According to HSE06, tetragonal Ta5Fe (101) (#123) (6.0 Å film) has a calculated bandgap energy of 0.00 eV.
According to optB88-vdW, trigonal Nb12Ga6BC5 (#162) has a calculated bandgap energy of 0.00 eV.
At the HSE06 level, the (110) surface of Cs2SrZn2Se4 (C2/m) (12.2 Å film) shows a calculated bandgap energy of 2.93 eV.
At the HISS+SOC level, trigonal Cs2SiH6 (11-20) (#164) (5.7 Å film) shows a calculated bandgap energy of 2.90 eV.
At the HSEsol level, cubic Fr2Se (110) (#225) (6.0 Å film) shows a calculated bandgap energy of 1.96 eV.
At the HSE06 level, monoclinic Cs2AlGaH4 (#6) shows a calculated bandgap energy of 1.55 eV.
At the HSE06 level, tetragonal RuRh2Pt (100) (#139) (9.5 Å film) shows a calculated bandgap energy of 0.00 eV.
According to HSE06, tetragonal EuIn2Ir4Ge4 (001) (#121) (8.7 Å film) has a calculated bandgap energy of 0.00 eV. Measurements on bulk EuIn2Ir4Ge4 (I-42m) find a band gap of 0.26 eV (optical).
At the r²SCAN level, orthorhombic LaRhAl2 (110) (#63) (11.8 Å film) shows a calculated bandgap energy of 0.00 eV.
At the PBEsol level, the (10-10) surface of Ni5Al (P-62m) (3.7 Å film) shows a calculated bandgap energy of 0.00 eV.
At the PBEsol level, a (101) film of CdO (about 10 Å thick, with Hg for the outermost Cd) shows a calculated bandgap energy of 0.90 eV.
According to HSE06, the (100) surface of Mg2Ru2P (P4/mbm) (12.0 Å film) has a calculated bandgap energy of 0.00 eV.
According to HSE06, the (0001) surface of VRh3 (P63/mmc) (8.5 Å film) has a calculated bandgap energy of 0.00 eV.
According to MS-PBEl, the (10-10) surface of Y3Ag3Si2Ge (P-62m) (6.0 Å film) has a calculated bandgap energy of 0.00 eV.
According to PBEsol, orthorhombic La2Ru2Al (100) (#71) (8.0 Å film) has a calculated bandgap energy of 0.00 eV.
According to r²SCAN, Co2NiAl (I-4m2) has a calculated bandgap energy of 0.00 eV.
According to PBEsol, tetragonal Co3Al2Si (#123) has a calculated bandgap energy of 0.00 eV.
According to LDA, face-centered cubic Pt (311) (5.9 Å film) has a calculated bandgap energy of 0.00 eV. As measured, bulk Pt (Fm-3m) has a band gap of 0 eV (a metal, no gap).
According to HSE06, tetragonal FeSi2 (001) (#123) (10.2 Å film) has a calculated bandgap energy of 0.00 eV. Experimentally, bulk FeSi2 (beta (orthorhombic), Cmce) has a band gap of 0.81 eV (single crystal, 70 K, optical transmission).
At the r²SCAN level, orthorhombic BaSi2 (#65) shows a calculated bandgap energy of 0.00 eV. Experimentally, BaSi2 (orthorhombic) has a band gap of 1.3 eV (polycrystal, resistivity vs temperature).
At the r²SCAN level, hexagonal Mg3N2 (#194) shows a calculated bandgap energy of 1.94 eV. Measurements on Mg3N2 (anti-bixbyite, Ia-3) find a band gap of 2.8 eV.
According to rMS-RPBEl, monoclinic Cu7Al3 (110) (#12) (14.3 Å film) has a calculated bandgap energy of 0.00 eV.
At the TM level, hexagonal Hf6AlAs2 (10-10) (#189) (18.8 Å film) shows a calculated bandgap energy of 0.00 eV.
According to HISS, trigonal Ir2Cu3Al3 (11-20) (#156) (10.4 Å film) has a calculated bandgap energy of 0.00 eV.
At the HSEsol level, triclinic Ag3Zn4Al4 (100) (#2) (14.1 Å film) shows a calculated bandgap energy of 0.00 eV.
According to PBEsol, hexagonal Zr2V3Pt (10-10) (#194) (13.2 Å film) has a calculated bandgap energy of 0.00 eV.
According to r2SCAN-L, monoclinic ordered GaTe0.375Se0.625 (#8) has a calculated bandgap energy of 0.92 eV.
According to r²SCAN, tetragonal MgZn2Te3 (#119) has a calculated bandgap energy of 2.03 eV.
According to HSE12s, the (110) surface of HfPd2Au (P4/mmm) (7.3 Å film) has a calculated bandgap energy of 0.00 eV.
According to HSEsol, monoclinic BaCuBiSe3 (010) (#11) (8.3 Å film) has a calculated bandgap energy of 1.83 eV.
At the HISS level, orthorhombic V3MoRu12 (#44) shows a calculated bandgap energy of 0.00 eV.
According to evGW0@r2SCAN, rhombohedral Sn2PtS6 (#148) has a calculated bandgap energy of 2.83 eV.